Computed values

* C$_2$H$_5$CuINS (P31c): r2SCAN+rVV10 quadrupole coupling size (Cu) 18.0 MHz, highest NQR line (Cu) 9.07 MHz, field gradient Vzz (S) 16.8 ×10²¹ V/m², field gradient's asymmetry (S) 0.15, quadrupole coupling size (S) 28.3 MHz, highest NQR line (S) 14.2 MHz
* NOClF$_4$ (I4cm): r2SCAN+rVV10 bulk modulus 26 GPa
* CoIn$_4$ (Im-3m): r²SCAN formation energy 0.01 eV/atom
* Ca5Al2 (R-3m): r²SCAN field gradient Vzz (Al) 0.12 ×10²¹ V/m², field gradient's asymmetry (Al) 0.00, quadrupole coupling size (Al) 0.408 MHz, highest NQR line (Al) 0.122 MHz
* RbGePo$_3$ (P-1): r2SCAN+rVV10 mean Bader basin volume (Rb) 30.3 Å³, mean Bader basin volume (Ge) 22.5 Å³, mean Bader basin volume (Po) 47.3 Å³
* C$_{20}$H$_{20}$N$_2$O$_8$ (P-1): r2SCAN+rVV10 mean Bader basin volume (C) 9.2 Å³, mean Bader basin volume (H) 5.0 Å³, mean Bader basin volume (O) 17.7 Å³, mean Bader basin volume (N) 12.6 Å³
* SrBi(BO$_3$)$_2$ (C2/c): r²SCAN permittivity at 633 nm (ε1) 3.6, permittivity at 633 nm (ε2) 0.96
* Sc$_2$RuGe (P4/mmm): r²SCAN absorption of a small sphere in water (400 to 700 nm) 13 μm²/μm³, absorption of a small sphere in water (700 to 1350 nm) 5.1 μm²/μm³
* Ra$_2$YCu$_2$CoO$_7$ (Pmmm): r2SCAN+U magnetic moment 0.00 μB/atom
* Cs$_3$Sn$_2$Br$_7$ (I4/mmm): r2SCAN+rVV10 electrons per atom (filled shells, Cs 5p) 6.0, band centre from the valence band top (filled shells, Cs 5p) -9.13 eV, electrons per atom (filled shells, Sn 5s) 1.9, band centre from the valence band top (filled shells, Sn 5s) -6.14 eV, electrons per atom (filled shells, Sn 5p) 1.6, electrons per atom (filled shells, Br 4p) 5.5
* Hf$_3$Ta$_3$N (Fd-3m): r²SCAN absorption of a small sphere in water (400 to 700 nm) 13 μm²/μm³, absorption of a small sphere in water (700 to 1350 nm) 5.1 μm²/μm³
* Ca$_2$MgNi$_3$As$_4$ (P-4m2): r²SCAN interband ε2 (3 eV) 9.9, interband ε2 (5 eV) 7.8
* KAlP$_4$O$_{12}$ (C2/m): r2SCAN + SOC r2SCAN gap with the coupling 6.16 eV
* C$_{20}$H$_{12}$O$_5$W (P-1): r2SCAN+rVV10 mean Bader charge (W) 1.64 e, mean Bader charge (H) 0.07 e, mean Bader charge (C) 0.18 e, mean Bader charge (O) -1.20 e
* AgAu$_3$Zn$_4$ (R-3m): r²SCAN wavelength (dip in reflectance) 490 nm, reflectance (dip in reflectance) 62 %
* MgZnSi$_2$P$_4$ (I-4): r²SCAN electron density of states mass 0.36 m_e, effective density of conduction states at 300 K 5.4e+18 per cm³, distance to the next conduction band 0.70 eV, hole mass 0.54 m_e, hole density of states mass 0.56 m_e, effective density of valence states at 300 K 1.1e+19 per cm³
* Co$_2$PdPt (P4/nmm): r²SCAN magnetic moment 1.17 μB/atom
* IrZnBa3O6 (#15): r²SCAN mean Bader basin volume (Ba) 22.8 Å³, mean Bader basin volume (Zn) 11.2 Å³, mean Bader basin volume (Ir) 12.0 Å³, mean Bader basin volume (O) 13.3 Å³
* BaAgAl$_6$ (P4/mmm): r²SCAN reflectance (450 nm) 62 %, reflectance (550 nm) 58 %, reflectance (633 nm) 54 %, reflectance (650 nm) 54 %
* CdCeKBr6 (#163): r2SCAN+U magnetic moment 0.11 μB/atom
* MnCoB2 (Pmc21): r²SCAN magnetisation 0.84 T, spin polarisation at Fermi level -49 % [expt.: Co0.5Mn0.5B (alloy, Pnma): saturation moment per atom = 0.4245 μB (VSM)]
* Zr$_6$PdAl (I4/mmm): r²SCAN volume 21.2 Å³/atom
* CaPdIn$_6$ (P4/mmm): r²SCAN mean Bader basin volume (Ca) 17.3 Å³, mean Bader basin volume (Pd) 22.0 Å³, mean Bader basin volume (In) 27.2 Å³
* Gd$_2$TeSe$_2$ (Immm): r2SCAN+rVV10 field gradient Vzz (Se) 0.83 ×10²¹ V/m², field gradient's asymmetry (Se) 0.94